DFT results

[DFT (r2SCAN)] MgSi2 (R-3m), +1.6% uniaxial strain along [0001]: density of states within about 0.2 eV of the Fermi level = 0.243 states/eV per atom, mean Fermi velocity = 7.757 10⁵ m/s
[PW91] beta-cristobalite silicon dioxide (I-42d): volume = 16 Å³ per atom [experiment: SiO2 (P3221): volume 12.56 Å³/atom (diffraction)]